* InYZn (P-62m): r2SCAN+rVV10 calculated band gap 0.0 eV
* C22H10Cl4N2 (P-1): optB86b-vdW calculated band gap 1.4 eV
* PtTl2F6 (P-3m1): r2SCANh calculated band gap 3.5 eV
* TaAs (I41md), +1% uniaxial strain along [100]: PBEsol calculated band gap 0.0 eV
* C7H10O5 (P1): optB88-vdW calculated band gap 4.9 eV
* Y3Ir2AgIn3 (P-62m): HSE12s calculated band gap 0.0 eV
* C2H8FNOGe (P-1), under 4.5 GPa: HSE06+D3 calculated band gap 6.1 eV
* antiperovskite tetracobalt nitride, under 12 GPa: WC calculated band gap 0.0 eV
* SnGe4Se5 (Immm): HSE06 calculated band gap 0.0 eV
* SnSi4Ge4C (Cm): r2SCAN calculated band gap 0.0 eV
* P2TeSe8 (C2/m): rVV10 (remark: doubtful: it relaxed to a cell whose proportions differ from the given one's by over 8%) calculated band gap 0.0 eV
* C20H17ClN2O4 (P1), under 2 GPa: PBEsol0 calculated band gap 4.8 eV
* cinnabar (mercury(II) sulfide), strained +1.5% in shear between [1-100] and [11-20]: r2SCAN+D3(BJ) calculated band gap 1.7 eV; vs expt.: unstrained HgS (P3221): band gap 2.0 eV
* Sr2MnNbO6 (Fm-3m), initialized in the I4/mmm phase: LAK (remark: doubtful: the cell's symmetry or starting geometry may have kept it from a lower structure) calculated band gap 0.0 eV
* MgCdZn4O6 (P3), under biaxial strain of +1.5% in the (0001) plane: LMBJ calculated band gap 2.8 eV
* VSnSe3Te (Cm): OFR2 calculated band gap 0.0 eV